In the lab, Ni2B (I4/mcm) shows a formation enthalpy of -63.8 kJ/mol (tetragonal, 298 K). Calculations on dinickel boride (Ni₂B) (I4/mcm) with GGA-PBEsol yield a formation energy of -0.35 eV per atom. Calculations on TiBe12 (I4/mmm) with PBE+D3 yield an elastic constant C33 of 329 GPa, an elastic constant C44 of 144 GPa and an elastic constant C66 of 131 GPa. Calculations on NaAsS2 (P21/c) with revTPSS yield a formation energy of -0.64 eV per atom. As measured, TlCl (Pm-3m) has a = 3.84 Å. With r²SCAN+D3, we obtain for thallium(I) chloride (TlCl) (Pm3̄m) (remark: D3 may have made this false) a lattice constant a of 3.810 Å. When CaSe (Fm-3m) is measured, the zone-centre TO phonon is 168 cm⁻¹. With vdW-DF3-opt2, we obtain for rock-salt calcium selenide (Fm3̄m) a TO phonon at Γ of 184 cm⁻¹. In experiments on TbScO3 (Pnma), the volume is 12.39 Å³/atom (diffraction). Calculations on orthorhombic perovskite terbium scandate with RPBE yield a volume of 12.9 Å³ per atom. In the lab, Cr2GeC (P63/mmc) shows a = 2.95 Å (powder, X-ray diffraction). Calculations on chromium germanium carbide MAX phase (P6₃/mmc) with r²SCAN yield a lattice constant a of 3.024 Å and a lattice constant c of 12.039 Å. With r²SCANh, we obtain for lithiophilite (lithium manganese phosphate) a calculated band gap of 4.85 eV. In experiments on KMgF3 (Pm-3m), the C44 is 50 GPa (298 K, ultrasonic pulse superposition). Calculations on perovskite potassium magnesium fluoride with vdW-DF2 yield an elastic constant C33 of 130 GPa, an elastic constant C44 of 45.9 GPa and an elastic constant C66 of 45.9 GPa. Calculations on RbCuZrS₃ (Cmcm) with RPBE yield a volume of 24.4 Å³ per atom. Experiment gives Cu3NbS4 (P-43m) a = 5.501 Å (powder XRD). With r²SCAN-L, we obtain for sulvanite copper niobium sulfide (P4̄3m) a lattice constant a of 5.503 Å. Measurements on Bi2Hg3S2Cl8 (C2/m) find a = 12.938, b = 7.383, c = 9.261 Å (on the paper's own axes). Calculations on Bi₂Hg₃S₂Cl₈ (C2/m) with HSEsol yield a lattice constant a of 12.940 Å, a lattice constant b of 7.437 Å, a lattice constant c of 9.281 Å and a cell angle β of 117.33 degrees. As measured, TiNiSb (F-43m) has a volume of 16.92 Å³/atom (diffraction). Calculations on half-Heusler TiNiSb with optB86b-vdW yield a volume of 17.2 Å³ per atom. Calculations on Ni3(BO3)2 (Pnnm) with r²SCAN+D3 (remark: D3 may have made this false) yield a calculated least direct gap of 2.60 eV. In experiments on RuS2 (Pa-3), the formation enthalpy is -48.1 kcal/mol (298 K). With rev-vdW-DF2, we obtain for pyrite-type ruthenium disulfide a formation energy of -0.66 eV per atom. Experiment gives Fe3Si (Fm-3m) a formation enthalpy of -93.72 kJ/mol, or -0.2428 eV/atom. With vdW-DF-cx, we obtain for triiron silicide (Fe₃Si) (Fm3̄m) a formation energy of -0.35 eV per atom. When YAg (Pm-3m) is measured, a = 3.62 Å (CsCl type, 298 K). Calculations on CsCl-type YAg with r²SCANh yield a lattice constant a of 3.629 Å. With r²SCAN, we obtain for SrMgSnSe₄ (Fdd2) a cohesive energy of 3.70 eV per atom. In the lab, ZnSe (F-43m) shows a bulk modulus of 60 GPa (zincblende). With rev-vdW-DF2, we obtain for zinc-blende ZnSe (F-43m) a bulk modulus of 60 GPa. As measured, HgIn2Se4 (I-4) has a volume of 28.00 Å³/atom (diffraction). With optB88-vdW, we obtain for defect chalcopyrite mercury indium selenide a volume of 29.5 Å³ per atom. In the lab, NaYbS2 (R-3m) shows a saturation moment per atom of 0.4 μB (in a saturating field, in the basal plane, high-field magnetization). Calculations on NaYbS₂ (R3̄m) with revTPSS yield a net magnetic moment of 0.22 μB per atom. With revTPSS, we obtain for B2 YRh (Pm-3m) a net magnetic moment of 0.00 μB per atom. In the lab, PtSi (Pnma) shows a volume of 14.95 Å³/atom (diffraction). With GGA-PBEsol, we obtain for MnP-type platinum silicide a volume of 14.9 Å³ per atom. Calculations on NaIn(TeO₃)₂ (Pbca) with r²SCAN yield a formation energy of -1.46 eV per atom.